First-principles data

WC predicts that a sheet of HfSn3S6Se2 has a VBM depth below vacuum of 6.30 eV.

BLYP predicts that the (100) surface of TiNbO4 (I-4m2) (5.9 Å film) has a total magnetic moment per atom of 0.00 μB per atom.

GGA-PBEsol gives CoAgCuIn (P3m1) a total magnetic moment per atom of 0.37 μB per atom.

GGA-PBE predicts that MnP-type palladium monosilicide (001) (d_slab = 6.0 Å) has a work function Φ of 4.55 eV.

GGA-PBE gives Sn3Si2GeO12 (P2) (remark: doubtful: the cell and its end members may not have kept one structure) an alloy formation enthalpy from the P2 parent compounds SnSiO4 and SnGeO4 of -3.911 meV per atom.

GGA-PBE predicts that neutral C at an interstitial site (C(i)) in dimolybdenum nitride (P6_3/mmc) (24-atom supercell) has a largest displacement of a host atom of 0.056 Å.

SevenNet-0 (machine-learned potential) gives ordered Si0.25Ge0.75O2 (P3m1) a formation energy of -1.86 eV atom⁻¹.

In experiments on TaS2 (P63/mmc), the work function is 5.6 eV. rSCAN gives a 2D sheet of 2H-tantalum disulphide (P6_3/mmc) (thickness of 5 layers) a work function Φ of 6.12 eV.

GGA-PBE gives β-GaAlO3 (100) (C2/m) (d_slab = 5.9 Å) a surface energy γ of 0.58 J m-2.

GGA-PBE predicts that a (11-20)-oriented surface of hafnium niobium carbide HfNbC2 (P-6m2) (d_slab = 6.4 Å) has an average DOS within approximately ±0.2 eV of the Fermi level of 0.618 states/eV per atom.

GGA-PBEsol predicts that a (100)-oriented surface of Ca-Hg compound Ca3Hg2 (P4/mbm) (d_slab = 12.6 Å) has a surface energy γ of 0.75 J m-2.

r²SCAN predicts that Sn2GeSi7C2 (Cm) has an average DOS within approximately ±0.4 eV of the Fermi level of 0.150 states/eV per atom.

Experimentally, undoped AlN (phase not stated) has a band gap of 6.28 eV (5 K, direct, optical absorption). revPBE gives Cd on the Al site (Cd(Al)) in aluminium nitride (Cmc2_1) (12.5% Cd-doped, under +3% (10-10) epitaxial strain) a calculated largest eigenvalue gap in the neighborhood of the Fermi level of 2.583 eV and a calculated occupied-unoccupied gap of 0.000 eV.

r²SCAN gives a neutral As antisite on the P site (As(P)) in Al3PAs2 (P3m1) (pure-element reservoirs, 24-atom supercell) (remark: doubtful: it includes the strain energy of another functional's geometry) a formation enthalpy of 0.13 eV.

DFT-LDA predicts that Mg3CdHg5Zn3S12 (P31m) has a direction-averaged hole mass mh (harmonic mean) of 0.303 m0.

As measured, Li2HfO3 (Cc) has a density of 6.54 g/cm³ (directly measured, not X-ray density). GGA-PBEsol gives Li2HfO3 (C2/c) a lattice parameter a of 5.324 Å, a b lattice parameter of 8.929 Å, a unit-cell parameter c of 5.322 Å, a crystal density of 6.810 g/cm^3, a mean nearest-neighbour distance of 2.055 Å and an interaxial angle β in the conventional cell of 112.1 degrees.

GGA-PBEsol gives the indium gallium antimonide InGa2Sb3 (Imm2) a frequency of the lowest Γ-point optical mode (negative values denote imaginary frequencies) of 42.77 cm^-1.

GGA-PBE predicts that a (110)-oriented surface of Fe-Pt-Ni compound FePt2Ni (P4/mmm) (d_slab = 7.7 Å) has a surface energy γ of 2.05 J m-2.

In experiments on SrSnO3 (Pnma), the volume is 13.13 Å³/atom (diffraction). rigid-ion Morse (force field) gives orthorhombic strontium tin oxide (Pnma) a volume per atom of 13.4 Å3/atom.

DFT-LDA gives Hg6SeTe5 (010) (Cm) (d_slab = 13.7 Å) a VBM depth below vacuum of 5.05 eV.

In experiments on NdB6 (Pm-3m), the ordered moment is 1.74 μB (for Nd, roughly). GGA-PBEsol predicts that neodymium hexaboride (Pm-3m) (remark: doubtful: the run may have ended in a false, metastable or unconverged electronic or spin state) has an average DOS within approximately ±0.4 eV of the Fermi level of 1.262 states/eV per atom, a spin polarisation in the vicinity of the Fermi level of 93.41 % and a maximum site-projected spin moment of 3.139 μ_B.

DFT-LDA gives S on the N site (S(N)) (site 5 of 6) in gallium aluminum nitride GaAl2N3 (P3m1) (1 out of 24) (remark: doubtful: it includes the strain energy of another functional's geometry) a substitutional energy of 4.13 eV.

GGA-PBEsol predicts that ordered Si0.5Ge0.5C (P4/mmm) (remark: doubtful: it includes the strain energy of another functional's geometry) has a formation energy of 0.85 eV atom⁻¹.

revPBE predicts that a neutral Zr-on-Co antisite in Co2ZrSi2 (I4/mmm) (25-atom cell) has an average DOS within approximately ±0.4 eV of the Fermi level of 0.544 states/eV per atom.

PET-MAD-S 1.6 (machine-learned potential) gives neutral B at an interstitial site (B(i)) in delta-tungsten mononitride (P-6m2) (36-atom simulation cell, N-rich chemical potentials) a formation enthalpy of 2.83 eV.

PBE0@PBE gives the (11-20) surface of InGaAsP (P3m1) (6.2 Å film) a VBM depth below vacuum of 6.12 eV.

GGA-PBEsol predicts that ordered Cd0.5Zn0.5Se (010) (Pmc2_1) (d_slab = 14.4 Å) has a VBM depth below vacuum of 5.58 eV.

GGA-PBE gives HfSiC2 (11-20) (R3m) (d_slab = 6.6 Å) a calculated E_gap of 0.79 eV.

GGA-PBEsol predicts that a (11-20)-oriented surface of yttrium aluminum indium nitride YAlInN3 (P3m1) (d_slab = 4.8 Å) (remark: doubtful: the gap is so narrow that the bands may be crossed or inverted) has a calculated E_gap of 0.10 eV.

GGA-PBEsol predicts that a (010)-oriented surface of ruthenium vanadium oxide RuVO4 (P2_1/c) (d_slab = 9.5 Å) has a work function Φ of 5.44 eV.

GGA-PBEsol predicts that Al on the Pb site (Al(Pb)) in a sheet of plumbous oxide (25% Al doping) has a net spin magnetic moment per cell of 1 μ_B and a maximum site-projected spin moment of 0.057 μ_B.

PBE+D3(BJ) predicts that Sb2Se25 (P1) (near pair) (remark: doubtful: it includes the strain energy of another functional's geometry) has an E(pair) − E(isolated defects) of 0.428 eV.